- Ga₃P₂Sb [P3m1]: vdW-DF-C09 calculated E_gap 0.00 eV [experiment: Ga3P2Sb (alloy, F-43m): band gap 1.7 eV (film, spectroscopic ellipsometry)]
- Cs2Pb2Br3Cl3 [Fmmm]: PBEsol calculated E_gap 1.42 eV [experiment: CsPbBr1.5Cl1.5 (alloy, Pnma): band gap 2.72 eV]
- scheelite-type PbWO4 [I41/a]: HSE06 calculated E_gap 4.15 eV [experiment: band gap 3.9 eV (scheelite)]
- TiMoCN [P3m1]: r2SCAN calculated E_gap 0.00 eV
- InGaN₂ [C2/m]: HSE06@PBE calculated E_gap 1.28 eV [experiment: In0.5Ga0.5N (alloy, wurtzite, P63mc): band gap 1.75 eV (film, 295 K, optical absorption)]
- Au₂O₃ [Fdd2], (010) surface plane, 9.6 Å film: r2SCAN calculated E_gap 0.41 eV
- KF [Fm3̄m], (110) surface plane, 7.5 Å film: PBEsol calculated E_gap 4.79 eV [experiment: bulk KF (Fm-3m): band gap 10.8 eV]
- Rb₄HCl₃ [P4/mmm], (110) surface plane, 16.1 Å film: PBE+D3(BJ) calculated E_gap 3.10 eV